Computed values

When the (100) surface of La2Pd2O5 [P42/m] is calculated with r2SCAN+rVV10, the surface energy is 1.40 J/m2.
We ran HSE06+D3 on CsC2NS2O4F6 [C2/c] and found that its heat of formation is -1.44 eV/atom.
When β-Bi2O3 is calculated with HSE06, the computed lowest direct bandgap is 2.56 eV. When it is measured, the band gap is 2.58 eV (β, tetragonal).
We ran HSE06 on RbEr2Cu3Se5 [Cmcm] (remark: 4f levels left out) and found that its computed E_gap is 1.97 eV.
We ran r2SCAN on Ta2Ga [I4/mcm] and found that its total magnetic moment per atom is 0.00 μB/atom.
When scheelite-type BaWO4 [I41/a] is calculated with G0W0 with the Bethe-Salpeter equation (from r2SCAN), the computed E_g^opt (G0W0+BSE) is 5.23 eV, the G0W0-BSE energy of the first direct exciton is 5.29 eV and the computed E_b of the optical-gap exciton is 2.11 eV.
We ran r2SCAN on half-Heusler ScRhTe and found that its density ρ is 7.40 g cm⁻³, its energy above the convex hull of competing phases is -83 meV per atom and its cohesive energy is 5.11 eV/atom.
When ordered Hf0.25Ti0.75 [P63/mmc] is calculated with the RPA on formation and cohesion (on r2SCAN's orbitals), the atomisation energy per atom within the random phase approximation (RPA) is 5.02 eV/atom.
We ran r2SCAN on the (110) surface of Mo2FeB2 [P4/mbm] and found that its surface energy is 3.44 J/m2.
We ran r2SCAN+rVV10 on 1T-VSe2 [P-3m1] and found that its density ρ is 5.63 g cm⁻³, its energy above the convex hull of competing phases is 11 meV per atom, its cohesive energy is 4.29 eV/atom and its DOS at the Fermi level is 0.45 per eV per atom.
When half-Heusler ZrPdPb [F-43m] is calculated with the RPA on a second structure type (on r2SCAN's orbitals), the relative energy of the ZrBeSi-type phase in the random-phase approximation is 111 meV per atom and the absolute energy difference with respect to the ZrBeSi-type polymorph in the random-phase approximation is 111 meV per atom.
When ordered In0.75Al0.25P [I-42m] (light: 638, lifetime: 1, gap: HSE06, bands: semilocal) is calculated with AMSET (on r2SCAN's bands), the electron mobility in the cell is 1366.4 cm² V⁻¹ s⁻¹ and the hole mobility μ_p in the solar cell is 111.3 cm² V⁻¹ s⁻¹.
We ran AFQMC on cohesion (against r2SCAN+rVV10) on Rb2CaCl4 [I4/mmm] and found that its AFQMC correction to the cohesive energy is -0.09 eV/atom.
We ran r2SCAN+rVV10 on orpiment (As2S3) and found that its volume is 23.6 A^3/atom. As measured, it has a volume of 23.38 Å³/atom (diffraction).
We ran r2SCAN+rVV10 on In2GeI8(021) surface [C2/m] and found that its surface energy is 0.16 J/m2.
We ran HSE06 on BaSrSiO4 [P21/m] and found that its computed E_gap is 6.32 eV.
We ran r2SCAN on ordered Rb0.5Li0.5Cl [Cmcm] and found that its heat of formation is -2.16 eV/atom.
When CaSc2O4 [Pnma] is calculated with HSE06, the computed E_gap is 5.22 eV.
We ran r2SCAN on Bi3Ir3O11 [Pn-3] and found that its volume is 12.2 A^3/atom.
When Pr2Co3OsGe4 [P-4m2] is calculated with r2SCAN, the density ρ is 9.03 g cm⁻³, the energy above the convex hull of competing phases is 13 meV per atom and the DOS at the Fermi level is 0.49 per eV per atom.
When SrSn3Te4 [R-3m] is calculated with r2SCAN+rVV10, the shear modulus μ is 28 GPa and the Young modulus is 68 GPa.
When Co2Mn3O8 [Pmn21] is calculated with PBEsol+DMFT at 600 K, the relative contribution of one type of magnetic ion to the states at the poorer band edge (DMFT) is 28 % and the DMFT average long-lived local moment per Co atom is 2.83 Bohr magnetons.
We ran r2SCAN+U on Ba4Mn3O10 [Cmce] and found that its volume is 14.1 A^3/atom.
When In7Te [Fm-3m] is calculated with the RPA on the bulk modulus (on r2SCAN's orbitals), the bulk modulus K calculated within the RPA is 39.1 GPa.
We ran r2SCAN+rVV10 on SrZnSnSe4 [Ama2] and found that its heat of formation is -1.10 eV/atom.
When MoAlGe [P3212] is calculated with r2SCAN, the bulk modulus is 176 GPa.
When TiTaSi [Fmmm] is calculated with r2SCAN, the shear modulus μ is 127.8 GPa and the Young modulus is 313 GPa.
When LiMgAlH6 [P63] is calculated with HSE06, the computed E_gap is 4.27 eV.
When CaAg [Cmcm] (compare: elements) is calculated with PBEsol, the PBEsol equilibrium volume is 25.81 A^3/atom and the energy of formation ΔE_f (GGA-PBEsol) is -0.310 eV/atom. In the lab, it shows a volume of 27.05 Å³/atom (diffraction) and a formation enthalpy of -56 kJ/mol (by solution calorimetry).
We ran r2SCAN on KCr3S5 [C2/m] and found that its maximum on-site magnetic moment is 2.77 Bohr magnetons, its magnetisation μ_0M is 0.00 T and its energy advantage of parallel spin alignment over the best alternative arrangement is -17 meV per magnetic atom.
We ran r2SCAN on NiAs-type FeSb [P63/mmc] and found that its E(lowest collinear) − E(noncollinear) is 0.0 meV per magnetic atom, its energy gain of noncollinear order at fixed geometry is 0.0 meV per magnetic atom, its energy lowering from the most stable planar or collinear to a non-coplanar spin structure is 0.0 meV per magnetic atom, its stabilisation energy of the lowest-energy order found (collinear or non-collinear) with respect to the candidate's own magnetic order is 0.0 meV per magnetic atom, its net moment per magnetic atom from an unconstrained noncollinear calculation is 0.00 Bohr magnetons and its magnetization allowing for noncollinear spins is 0.00 T.
We ran r2SCAN+rVV10 on YAlTe3 [Cmc21] and found that its shear modulus μ is 13 GPa and its Young modulus is 33 GPa.